Compound  Space group  Case  Functional  V/N [A^3/atom]  measured
SnGeSi2O8  #6  uniaxial strain ε = +0.8% along [001]  PBEsol  9.3  -
SnHf3O8  #71  -  PET-OMat-S (machine-learned potential)  12.7  -
FeSiAs  #216  -  LDA  13.6  -
rhabdophane-type cerous phosphate  -  -  PET-OMat-S (machine-learned potential)  16.3  CePO4 (P21/c): volume 12.45 Å³/atom (diffraction)
GaIn3Te4  #97  (110) biaxial strain, ε = +3%  PBEsol  30.7  -
NbTaAl2O8  #8  -  PET-MAD-S 1.6+D3(BJ) (machine-learned potential)  11.8  -
Co6ZrGe3Si3  #187  -  PBEsol  12.3  -
Hg2Zn2TeSe3  Fmm2  -  PBE  28.4  -